{"compound": "La2TcO5", "space_group": "C2/c", "method": "DFT (r2SCAN)", "atomic volume [Å³/atom]": 15}
{"compound": "monoclinic NaMnO2", "space_group": "No. 14", "experimental value": "NaMnO2 (C2/m): volume = 10.70 Å³/atom (diffraction)", "method": "DFT-PBE", "atomic volume [Å³/atom]": 12}
{"compound": "tetragonal Tl2PoSe4", "space_group": "No. 122", "method": "r²SCAN+rVV10", "atomic volume [Å³/atom]": 30}
{"compound": "cubic Cs2CeInCl6", "space_group": "No. 225", "method": "DFT (r2SCAN)", "atomic volume [Å³/atom]": 38}
{"compound": "HfRhGe", "space_group": "P-62m", "method": "DFT-PBEsol", "atomic volume [Å³/atom]": 16}
{"compound": "tetragonal ErFe2B2", "space_group": "No. 139", "system": "nonmagnetic calculation", "experimental value": "ErFe2B2 (I4/mmm): volume = 11.60 Å³/atom (diffraction)", "method": "DFT-PBE", "atomic volume [Å³/atom]": 12}
{"compound": "monoclinic Na2CrCl4", "space_group": "No. 14", "experimental value": "volume = 22.69 Å³/atom (diffraction)", "method": "r²SCAN+U", "atomic volume [Å³/atom]": 23}
{"compound": "BaCoMnOSe2", "space_group": "P21/m", "method": "DFT (r2SCAN)", "atomic volume [Å³/atom]": 23}
{"compound": "rhombohedral Cs3Ba2SbBr4", "space_group": "No. 166", "method": "r²SCAN+rVV10", "atomic volume [Å³/atom]": 45}
{"compound": "tetragonal Pt2Be", "space_group": "No. 139", "method": "DFT (r2SCAN)", "atomic volume [Å³/atom]": 13}
{"compound": "Rb2CdP2O7", "space_group": "P21/c", "method": "r²SCAN+rVV10", "atomic volume [Å³/atom]": 17}
{"compound": "tetragonal Ba2BiCuSe4", "space_group": "No. 122", "method": "r²SCAN+rVV10", "atomic volume [Å³/atom]": 28}